| Compound | Symmetry | System | Theory | Remark | Result | measured |
|---|---|---|---|---|---|---|
| NiPr2 | C2/m, No. 12 | (201) face, spin-unpolarized | r²SCAN | - | surface energy 0.9 J/m2 | - |
| AgZnGaTe3 | Cm | temperature: 300, grain: 20, mass of: Te, mass: 79.0 | Boltzmann equation in r2SCAN+rVV10, with Te's mass set to 79 | - | mean lattice thermal conductivity at 300 K by the Boltzmann equation in r2SCAN, with one element's mass changed 2.93 W/(m K); lattice thermal conductivity in its best direction at 300 K by the Boltzmann equation in r2SCAN, with one element's mass changed 3.41 W/(m K); lattice thermal conductivity in its worst direction at 300 K by the Boltzmann equation in r2SCAN, with one element's mass changed 2.56 W/(m K); ratio of the best direction's lattice thermal conductivity to the worst's at 300 K by the Boltzmann equation in r2SCAN, with one element's mass changed 1.33; mean lattice thermal conductivity with one isotope of each element at 300 K by the Boltzmann equation in r2SCAN, with one element's mass changed 2.95 W/(m K); mean width of the phonons, as a share of their frequency, at 300 K by the Boltzmann equation in r2SCAN, with one element's mass changed 2.88 % | - |
| Cu8Ge | I4/mmm, No. 139 | - | r²SCAN | - | ratio of the second-greatest to the greatest of the three principal plasma energies 0.91; share of sunlight that a flat surface absorbs 21 %; transmittance of daylight through a film 10 nm thick 40 %; plasmonic quality −ε1/ε2 at 633 nm 1.94; reflectance at 633 nm 80 %; contrast of the reflectance between polarisations at 633 nm 0 points | - |
| CaNi4O6 | Cmcm | - | r²SCAN | - | width of the hyperbolic range of photon energy 0.00 eV; chroma C* 6; lightness L* 60; redness a* -1; yellowness b* -6; share of sunlight that a flat surface absorbs 70 % | - |
| Cu6SnWS8 | F-43m | - | r²SCAN | - | magnetic moment 0.0 μB/atom | - |
| Hg2GeSiAs4 | I-4, No. 82 | (100) face | r2SCAN+rVV10 | - | surface energy 0.7 J/m2 | - |
| Zn4Se3S | R3m, No. 160 | - | HSE | - | calculated band gap 2.5 eV | - |
| GaBa3O5 | I4/mcm, No. 140 | - | r²SCAN | - | formation energy -2.5 eV/atom | - |
| Ca4Sb2Te | I-42d | temperature: 300 | Boltzmann equation in PET-MAD, on a structure that the potential relaxed and DFT didn't | - | share of the lattice thermal conductivity that is tunnelling between modes at 300 K by the Boltzmann equation in a learned potential 14.07 %; share of the heat-carrying phonons' scattering that is by four-phonon collisions at 300 K by the Boltzmann equation in a learned potential 6.4 %; free path beyond which half of the heat is carried at 300 K by the Boltzmann equation in a learned potential 17.3 nm; lattice thermal conductivity along a at 300 K by the Boltzmann equation in a learned potential 1.56 W/(m K); lattice thermal conductivity along b at 300 K by the Boltzmann equation in a learned potential 1.56 W/(m K); lattice thermal conductivity along c at 300 K by the Boltzmann equation in a learned potential 1.78 W/(m K) | - |
| GaCo3Fe2 | P-3m1, No. 164 | - | r²SCAN | - | width of the hyperbolic range of photon energy 0.00 eV; chroma C* 3; lightness L* 80; redness a* 1; yellowness b* 3; least plasma energy over polarisations 4.83 eV | - |
| Pd2As | Cmc2_1, No. 36 | - | r²SCAN | - | shear modulus 32 GPa; Young's modulus 88 GPa | - |
| ZrCaGeO5 | P-1, No. 2 | - | HSE | - | calculated band gap 5.7 eV | - |
| Sc4SeS4 | C2/m, No. 12 | - | r²SCAN | - | density 3.52 g/cm³; energy above competing phases 43 meV/atom; cohesive energy 5.51 eV/atom; states at Fermi level 0.44 per eV per atom | - |
| half-Heusler ZrNiSn | F-43m | - | HSE | - | calculated band gap 0.6 eV | band gap 0.66 eV (half-Heusler, single crystal, ARPES) |
| silver subfluoride (Ag2F) | P-3m1 | - | r²SCAN | - | formation energy -0.8 eV/atom | formation enthalpy -210.9 kJ/mol, or -0.7286 eV/atom (298 K) |
| AuLaO2 | P6_3/mmc, No. 194 | - | r²SCAN | - | formation energy -2.4 eV/atom | - |
| Pt | Im-3 | - | r²SCAN | - | volume 16 Å³/atom | Pt (Fm-3m): volume 15.09 Å³/atom (diffraction) |
| Ni21Ge2B6 | Fm-3m | (111) surface | r²SCAN | - | work function 4.9 eV | - |
| monoclinic WCaSr2O6 | - | - | evGW0 from r2SCAN | - | least direct gap by evGW0 5.59 eV | band gap 3.6 eV (powder, diffuse reflectance) |
| InAlTe3 | Cc | - | Boltzmann equation in r2SCAN | - | share of the lattice thermal conductivity that is tunnelling between modes at 300 K by the Boltzmann equation in r2SCAN 2.00 %; ratio of the best direction's lattice thermal conductivity to the worst's at 300 K by the Boltzmann equation in r2SCAN 1.60; lattice thermal conductivity in r2SCAN at 300 K in the worst direction 2.00 W/(m K); mean width of the phonons, as a share of their frequency, at 300 K by the Boltzmann equation in r2SCAN 1.10 %; mean lattice thermal conductivity at 300 K by the Boltzmann equation in r2SCAN 2.47 W/(m K) | - |
| ReNaF6 | P4_2/mcm, No. 132 | - | r²SCAN | - | formation energy -2.6 eV/atom | - |
| KZn2BO3F2 | R32, No. 155 | - | r²SCAN | - | volume 13 Å³/atom | - |
| rock salt LiH | - | temperature: 300 | GGA-PBEsol | - | lattice thermal conductivity in its best direction at 300 K by the Boltzmann equation in PBEsol 25.96 W/(m K); mean lattice thermal conductivity with one isotope of each element at 300 K by the Boltzmann equation in PBEsol 32.18 W/(m K); share of the heat-carrying phonons' scattering that is by four-phonon collisions at 300 K by the Boltzmann equation in PBEsol 14.3 %; free path beyond which half of the heat is carried at 300 K by the Boltzmann equation in PBEsol 27.5 nm; lattice thermal conductivity along a at 300 K by the Boltzmann equation in PBEsol 25.96 W/(m K); lattice thermal conductivity along b at 300 K by the Boltzmann equation in PBEsol 25.96 W/(m K) | thermal conductivity 6.91 W/(m K) (polycrystal, 323 K, pressed sample, 95% pure, in hydrogen, axial heat flux) |
| CrZnF5 | C2/c, No. 15 | (110) face | r2SCAN+U | perhaps lowered by a distortion | surface energy 0.5 J/m2 | - |
| orthorhombic Bi2SiO5 | Cmc2_1, No. 36 | - | Boltzmann equation in the hybrid HSE06 | - | share of the lattice thermal conductivity that is tunnelling between modes at 300 K by the Boltzmann equation in HSE06 24.88 %; ratio of the best direction's lattice thermal conductivity to the worst's at 300 K by the Boltzmann equation in HSE06 3.00; lattice thermal conductivity in its worst direction at 300 K by the Boltzmann equation in HSE06 1.03 W/(m K); mean width of the phonons, as a share of their frequency, at 300 K by the Boltzmann equation in HSE06 4.49 %; mean lattice thermal conductivity in HSE06 at 300 K 1.88 W/(m K) | - |
| CdMgO2 | Pna2_1, No. 33 | (320) face | r²SCAN | - | surface energy 1.2 J/m2 | - |
| Ba2HfTiO6 | P4mm | - | HSE | without LO-TO splitting | highest zone-center phonon 775 cm-1 | - |
| SnGeSi2 | I-42d | - | HSE | - | lattice thermal conductivity in its best direction at 300 K by the Boltzmann equation in HSE06 59.17 W/(m K) | - |
| GaSbO4 | P2_1/c, No. 14 | - | DD-r2SCANH with spin-orbit coupling | - | excess of the least direct gap over the band gap by DD-r2SCANH 0.00 eV | - |
| chalcopyrite GaCuTe2 | I-42d, No. 122 | - | r2SCANh | - | calculated band gap 1.3 eV | band gap 1.24 eV (chalcopyrite, direct) |
| YTiB4 | Cmmm | - | r²SCAN | - | magnetic moment 0.1 μB/atom | - |
| Ru2SrO6 | P-31m, No. 162 | - | harmonic phonons in HSE06 (as a correction to r2SCAN's, with PBEsol+U's Born charges) | - | root-mean-square displacement of O along one axis at 298 K by HSE06 0.088 Å; mean frequency of O's phonons by HSE06 446 cm⁻¹ | - |